Calculated properties

PET-OMat-S (machine-learned potential) gives BaNiPb3 (I4mm) a lowest optical phonon at the zone centre (negative if imaginary) of 51.03 cm⁻¹.
PBEsol+DMFT gives trigonal V4S5Se2Te (P3m1) a calculated band gap of 0.00 eV.
DFT-r2SCAN predicts that orthorhombic Pd2Ag2Sn3 intermetallic (Amm2) has a density of states within about 0.2 eV of the Fermi level of 0.380 states/eV per atom.
BEEF-vdW predicts that tetragonal MnFe7 intermetallic (I4/mmm) has a net moment of 1.99 μB/atom.
DFT-r2SCAN predicts that rhombohedral V3Mo3Si2 (vanadium molybdenum silicide) (R32) has a density of states within about 0.2 eV of the Fermi level of 0.392 states/eV per atom.
SG4 predicts that trigonal Ta3W2CN4 (P3m1) has a density of states within about 0.2 eV of the Fermi level of 0.233 states/eV per atom.
DFT-PBEsol gives Ti2Nb3Ru5 (P4/mmm) (at 10 GPa) a calculated band gap of 0.00 eV.
DFT-PBEsol predicts that trigonal Ca6Pt2Au intermetallic (P-31m) has an energy of formation of -0.58 eV/atom.
SevenNet-0 (machine-learned potential) predicts that TaCuSi (P63/mmc) (on the lattice of HfCuSi) has an elastic constant C44 of 33.05 GPa, a Poisson's ratio (Hill average) of 0.350, a longitudinal speed of sound in a polycrystal of 3.318 km/s, a transverse speed of sound in a polycrystal of 1.593 km/s and an elastic Debye temperature of 213.9 K.
rigid-ion Morse (force field) gives Rh2O3(II)-type ferric oxide (-0.75% biaxial strain in the (100) plane) a volume of 9.1 Å³/atom. In the lab, unstrained Fe2O3 (R-3c) shows a volume of 10.06 Å³/atom (diffraction).
PET-OMat-S (machine-learned potential) predicts that monoclinic TiNb4N5 (titanium niobium nitride) (C2/m) has an energy of formation of -1.11 eV/atom.
HLE16 predicts that HfZr2S3Se3 (Cm) (+1.6% biaxial strain in the (001) plane) has a hole mass (harmonic mean over directions) of 1.086 m_e.
DFT-PBEsol predicts that monoclinic cobalt pyrovanadate (Co2V2O7) (C2/c) has a largest spin moment on one atom of 2.346 μB.
DFT-r2SCAN predicts that tetragonal K2FeF5 (potassium iron fluoride) (P4/mmm) has a volume of 17.0 Å³/atom. As measured, K2FeF5 (C2/m) has a volume of 15.10 Å³/atom (296 K, diffraction).
PET-OMat-S (machine-learned potential) predicts that trigonal PdNiIn2Bi intermetallic (P3m1) (+0.75% biaxial strain in the (10-10) plane) has an energy relative to the unstrained cell of 0.595 meV/atom and a mean in-plane stress, positive in tension of 0.599 GPa.
MS2 gives tetragonal Pt3AgCd2 intermetallic (P4/mmm) (on the lattice of Pt3AgZn2) a density of states within about 0.2 eV of the Fermi level of 0.294 states/eV per atom.
DFT-PBEsol predicts that tetragonal CsBe4As3 (cesium beryllium arsenide) (P4/mmm) has a bulk modulus of 49 GPa.
DFT-HSE06 predicts that orthorhombic Zr3AlTe (zirconium aluminum telluride) (Cmcm) has an energy of formation of -0.48 eV/atom.
PET-MAD-S 1.6 (machine-learned potential) gives CdSiF6 (R-3) a lowest optical phonon at the zone centre (negative if imaginary) of 118.0 cm⁻¹.
GW (G₀W₀@r2SCAN) predicts that rhombohedral GeI3 (R-3) (-3% biaxial strain in the (10-10) plane) has a calculated smallest direct gap of 3.882 eV.
DFT-r2SCAN predicts that monoclinic MgCu2SiSSe3 (Cm) (Cm order with 67% unlike pairs) has a volume of 21.0 Å³/atom.
HSE06+D3 gives trigonal MgAl2SnO6 (magnesium aluminum tin oxide) (P-3m1) (at 4.5 GPa) a volume of 10.6 Å³/atom.
DFT-PBEsol predicts that rhombohedral IrCo2AgAl4 intermetallic (R-3m) has an energy of formation of -0.50 eV/atom.
MS0 gives K4NiO4 (C2/m) (spins ferromagnetic) a net moment of 0.22 μB/atom.